Calculated properties

Compound  Symmetry  Case  observed  Functional  Remark  Result
B6 Co4 O13  I-43m, #217  neutral Cu_i center, 46-atom cell  -  DFT (PBEsol)  not the ground state; doubtful  calculated largest Eg near the Fermi energy 0.224 eV
Ba1 Mg1 O7 Te2  Ama2, #40  Na_Ba center, 1 in 4  -  r2SCANh  -  calculated largest Eg near the Fermi energy 3.056 eV; calculated highest occupied to lowest unoccupied eigenvalue gap 0.315 eV; net spin magnetic moment per cell 1 μB; highest spin magnetic moment among all atomic sites 0.272 μB
Ag1 Cs1 Rb1 Sb1  P21/m, #11  -  -  PBEsol+D3  -  calculated largest Eg near the Fermi energy 1.124 eV; calculated highest occupied to lowest unoccupied eigenvalue gap 1.124 eV
C2 Hg1 I1 K1 N2  Cmcm, #63  Al_Hg center, 1 in 6  -  r2SCAN+D4+SOC  -  calculated largest Eg near the Fermi energy 2.609 eV; calculated highest occupied to lowest unoccupied eigenvalue gap 0.000 eV
Ga2 In3 N5  Imm2, #44  -  -  AM05  -  calculated largest Eg near the Fermi energy 0.204 eV; calculated highest occupied to lowest unoccupied eigenvalue gap 0.204 eV
PbTiO3 (PTO)  C2/c, #15  S_O center (site 2 of 3), 1 in 24  -  HISS  -  calculated largest Eg near the Fermi energy 4.230 eV; calculated highest occupied to lowest unoccupied eigenvalue gap 4.230 eV
Ga2B3N5  Cm  Zn substituting for Ga (site 1 of 2), 1 in 6  -  DFT (r2SCAN)  doubtful: the moment doesn't fit the electron count, so bands are partly filled on this k-mesh  calculated largest Eg near the Fermi energy 3.136 eV; calculated highest occupied to lowest unoccupied eigenvalue gap 0.000 eV
wolframite-type nickel molybdate  P2/c, #13  Pt_Mo center, 1 in 4  undoped NiMoO4 (P2/c): band gap 1.7 eV (polycrystal, 295 K, optical reflectance edge)  hybrid DFT (HSE06)  -  calculated largest Eg near the Fermi energy 0.606 eV; calculated highest occupied to lowest unoccupied eigenvalue gap 0.606 eV; net spin magnetic moment per cell 6 μB; highest spin magnetic moment among all atomic sites 1.622 μB
As2 Cs3 Na3  R-3m, #166  -  -  HISS  -  calculated largest Eg near the Fermi energy 0.936 eV; calculated highest occupied to lowest unoccupied eigenvalue gap 0.936 eV
Bi1 Fe2 O6 Sc1  Amm2, #38  neutral V_O center (next to 1 Fe), 30-atom cell  -  r2SCAN+rVV10  not the ground state; doubtful  calculated largest Eg near the Fermi energy 0.708 eV
Hg2Zn5S6Te  R3m  neutral Hg vacancy (site 1 of 2), 42-atom cell  -  DFT (LDA)  doubtful: the moment doesn't fit the electron count, so bands are partly filled on this k-mesh  calculated largest Eg near the Fermi energy 0.302 eV; calculated highest occupied to lowest unoccupied eigenvalue gap 0.000 eV
Mo2SSe2Te  P3m1  -  -  DFT (r2SCAN)  -  calculated largest Eg near the Fermi energy 0.541 eV; calculated highest occupied to lowest unoccupied eigenvalue gap 0.541 eV